DFT results

As3 Nd4 Se1 (No. 139) | r²SCAN+rVV10 | cell volume per atom: 26.9 A^3/atom
Cs2 F3 H3 Na1 Y1 (No. 123) | r2SCAN meta-GGA | cell volume per atom: 19.0 A^3/atom
Al6 Mg11 O32 Ti6 (No. 12) | HSE06 hybrid DFT | cell volume per atom: 10.3 A^3/atom
Au2 Cu1 Ti2 (No. 139) | r2SCAN meta-GGA | cell volume per atom: 15.9 A^3/atom
fcc La, spin-paired calculation | r2SCAN meta-GGA | cell volume per atom: 36.9 A^3/atom [measured: La (Fm-3m): volume 37.30 Å³/atom (diffraction)]
Ba1 Se4 Ta2 (No. 57) | optB88-vdW | cell volume per atom: 25.2 A^3/atom
Al2 Ni1 Tb1 (No. 63) | r2SCAN meta-GGA | cell volume per atom: 17.8 A^3/atom
H1 N2 O2 Ra2 V1 (No. 62) | r²SCAN+D4 | cell volume per atom: 16.5 A^3/atom
N2 Sc1 Ti1 (No. 227) | r2SCAN meta-GGA | cell volume per atom: 10.3 A^3/atom
cubic CdSe (No. 216) | HSEsol | cell volume per atom: 28.0 A^3/atom [measured: CdSe (P63mc): volume 28.05 Å³/atom (diffraction)]
As2 Hf1 Mg1 (No. 58) | r2SCAN meta-GGA | cell volume per atom: 20.6 A^3/atom
Th26N27 (Fm-3m) | r2SCAN meta-GGA | cell volume per atom: 17.6 A^3/atom
As1 Ba2 La1 O8 Zr3 (No. 129) | r2SCAN meta-GGA | cell volume per atom: 16.4 A^3/atom
B1 O3 P1 Sr3 (No. 194) | r²SCAN+rVV10 | cell volume per atom: 18.9 A^3/atom [measured: volume 19.02 Å³/atom (diffraction)]
Cs1 Ga1 Se3 Yb1 (No. 63) | r2SCAN meta-GGA | cell volume per atom: 31.7 A^3/atom
Lu2Ni17 (P63/mmc) | r2SCAN meta-GGA | cell volume per atom: 12.0 A^3/atom